{"formula": "YAlV2O8", "sg": "I-4", "xc": "HSEsol", "theoretical Eg [eV]": 3.51}
{"formula": "trigonal Ti3Mo2Si3C8", "sg": "P3m1, no. 156", "xc": "r2SCAN", "theoretical Eg [eV]": 0.00}
{"formula": "In2Ga2AsP3", "sg": "R3m", "xc": "HSE06", "theoretical Eg [eV]": 0.74}
{"formula": "tetragonal ZnPbBi2", "sg": "I-42d, no. 122", "case": "at the lattice parameters of ZnSnBi2", "xc": "HSE06", "theoretical Eg [eV]": 0.00}
{"formula": "orthorhombic Ga3AlPAs3", "sg": "Pmm2, no. 25", "xc": "HSE06", "theoretical Eg [eV]": 1.80}
{"formula": "TiSi3C4", "sg": "P3m1", "case": "at 7.5 GPa", "xc": "DD-RSH-CAM", "theoretical Eg [eV]": 1.74}
{"formula": "orthorhombic Sr2Au2ZnSi5", "sg": "Amm2, no. 38", "xc": "mBEEF", "theoretical Eg [eV]": 0.00}
{"formula": "monoclinic VTaO5", "sg": "C2/c, no. 15", "xc": "HISS", "theoretical Eg [eV]": 4.56}
{"formula": "ScVO4", "sg": "Cmcm", "xc": "HSE06", "theoretical Eg [eV]": 4.59, "measured": "ScVO4 (I41/amd): optical gap = 3.49 eV (77 K, lowest band of the luminescence excitation spectrum)"}
{"formula": "trigonal MgZn3S2Se2", "sg": "P3m1, no. 156", "xc": "HSEsol", "theoretical Eg [eV]": 2.61}
{"formula": "Ti2SnPtS8", "sg": "P3m1", "xc": "LDA", "remark": "doubtful: the gap is so narrow that the bands may be crossed or inverted", "theoretical Eg [eV]": 0.12}
{"formula": "orthorhombic Nb6MoW5", "sg": "Imm2, no. 44", "xc": "r2SCAN", "theoretical Eg [eV]": 0.00}
{"formula": "triclinic AlSeH", "sg": "P1, no. 1", "xc": "GW (G0W0 from HSE06)", "theoretical Eg [eV]": 3.30}
{"formula": "rhombohedral ThOsH6", "sg": "R-3m, no. 166", "case": "pressurized to 6 GPa", "xc": "PBEsol+SOC", "theoretical Eg [eV]": 1.91}
{"formula": "FeGe2", "sg": "I4/mcm", "case": "-2.4% uniaxial strain along [001]", "xc": "PBEsol+DMFT", "theoretical Eg [eV]": 0.00, "measured": "unstrained FeGe2 (I4/mcm): band gap = 0 eV (metallic, no gap)"}
{"formula": "rhombohedral Cd3Zn2S4Te", "sg": "R3m, no. 160", "xc": "HISS", "theoretical Eg [eV]": 1.55}